Computed values

InGaZnO4 (amorphous, quench rate = 3 K/ps), O atom (bonded to 2 In, 1 Ga and 1 Zn at 1.85 to 2.38 Å), quenched structure 8, no defects / LAK on r²SCAN geometries (remark: such values missed their lab check; a learned potential made the glass) / NQCC C_Q for ¹⁷O -1.65 MHz
Si(001)-(2×1) slab with the remaining surface sites passivated by hydrogen, band of the antisymmetric stretch of H bonded to two Si (one mode per cell) at the reacting site after the step Cl* + H* → HCl(g) (with both atoms from the first of two neighbouring top atoms that aren't dimerised (SiH-Cl and SiH-H); each site atom also has an outer H), in-plane cell area of 2.4 nm² / PBEsol (remark: the product may have lower forms) / harmonic normal-mode frequency 1538 cm⁻¹
Ag (Fm-3m) / PBEsol / volume per atom 16.6 Å³ per atom [measured: volume = 17.06 Å³/atom (diffraction)]
Ru adatom on Ru(0001) at a B step with a triangular microfacet and Bi at every third edge site / r²SCAN+rVV10 (remark: the adatom is metastable, as it's lower once it enters or rearranges the surface; the program warned about an electronic state; functionals disagree on its spin; the slab's magnetism may be an artefact; the added element's arrangement is assumed) / E_step − E_terrace (adatom at the lower step edge) -0.667 eV
surface-bound Al(CH3CH(CH2)CH3)Cl on the aluminum/rhodium-terminated (110) facet of RhAl / RPBE//rev-vdW-DF2 (remark: the same calculation in rev-vdW-DF2 missed its lab check) / ΔE_form (ref. Al(s), CH4(g), HCl(g), H2(g)) 1.13 eV
gas-phase protolysis Mo(CH2CHCH2)Cp(CO)2 + N2H4 → Mo(NH2NH)Cp(CO)2 + CH3CHCH2 / r²SCAN-D4//ωB97X-D3(BJ) (remark: the same calculation in ωB97M-V missed its lab check on transition metals' reaction enthalpies) / enthalpy change of the reaction at 298 K 1.6 kJ/mol
amorphous In-Ga-Zn oxide (In:Ga:Zn = 2:3:1), Zn atom (bonded to 6 O at 2.00 to 2.46 Å), defect-free, quenched sample 1 / LAK on r²SCAN geometries (remark: such values missed their lab check; a learned potential made the glass) / ⁶⁷Zn quadrupolar coupling constant C_Q 22.5 MHz
bare tungsten(110), MoCl5 adsorbed on a full inhibitor layer of methanesulfonic acid (bound by MeSO3H → CH3SO3* + ½ H2; 6.1 per nm²), less one molecule per cell,, A = 1.48 nm² per cell / optB88-vdW//r²SCAN+rVV10 (remark: not checked against measurements) / molecular ΔE_ads (negative for binding) -2.14 eV